Simulation summary

Formula & Space group & Case & expt. & Functional & Result \\
\hline
half-Heusler LiMgP & F-43m & - & band gap = 2.3 eV (cubic MgAgAs type (C1b, half-Heusler), powder, 300 K, UV-Vis diffuse reflectance) & RS-DDH & computed energy band gap 2.29 eV \\
Si2CGe & P3m1 & ε_biax = +0.8% in the (0001) plane & - & DFT-r2SCAN & out-of-plane strain normal to (0001) -0.262 % \\